[GGA-PBE] scheelite-type zirconium silicate: calculated energy band gap = 4.35 eV [experiment: ZrSiO4 (body-centred tetragonal, I41/amd): band gap 6.5 eV (approximate experimental value)]
[PBE+D3(BJ)] TlAg (space group Pm-3m): volume = 22.3 A^3/atom
[AM05] CoCu (space group C2/m), (100)-oriented surface, d_slab = 8.1 Å: net magnetic moment μ = 0.80 μB per atom
[MACE-MPA-0 (machine-learned potential)] TaMn2Al (space group Fm-3m): formation energy from the elements = -0.34 eV per atom
[GGA-PBE] SiGeO4 (space group I-4m2): ρ_calc = 2.374 g/cc, average distance from each atom to its closest neighbor = 1.635 Å, mean separation ⟨d⟩ between silicon and its 4 closest neighbors = 1.617 Å, mean separation ⟨d⟩ between germanium and its 4 closest neighbors = 1.728 Å
[DFT-LDA] ScGa3Al2N6 (space group P3m1), V_Al^{0} defect (site 2 of 2), pure-element reservoirs, 36-atom supercell: formation energy = 10.09 eV
[PET-MAD-S 1.6 (machine-learned potential)] HfTi2N3 (space group P-3m1), (10-10)-oriented surface, d_slab = 5.3 Å: surface formation energy = 2.92 J/m²
[GGA-PBEsol] BiSbSeTe2, 2D slab: E_vac − E_CBM = 4.49 eV
[GGA-PBE] Pb3SeTe2 (space group P-3m1), (11-20) surface, 9.1 Å film: average distance from each atom to its closest neighbor = 2.979 Å, distance between the top and bottom atomic planes of the slab = 7.241 Å, smallest interatomic separation = 2.881 Å
[GGA-PBE] iron(III) tantalate (FeTaO4) (space group Cmcm): formation energy from the elements = -2.00 eV per atom
[DFT-LDA] chalcopyrite lithium gallium telluride, Al_Ga defect, sublattice concentration 1/10: calculated maximum bandgap in the neighbourhood of the Fermi energy = 1.642 eV, calculated E_LUMO − E_HOMO = 1.642 eV [experiment: undoped LiGaTe2 (I-42d): band gap 2.41 eV]
[rSCAN] Ba2S3 (space group I41md), (110)-oriented surface, d_slab = 8.3 Å (remark: doubtful: it includes the strain energy of another functional's geometry): surface formation energy = 0.44 J/m²
[GGA-PBE] tetragonal perovskite strontium hafnate, (100)-oriented surface, d_slab = 8.6 Å: valence band maximum below the vacuum level = 5.62 eV
[SCAN] SnPtS4, 2D slab: calculated energy band gap = 1.59 eV
[r2SCAN meta-GGA] Ga3AlAsP2Sb (space group Cm): calculated energy band gap = 0.16 eV
[GGA-PBE] Ga2Sc3AlB2N8 (space group C2): formation energy from the elements = -0.95 eV per atom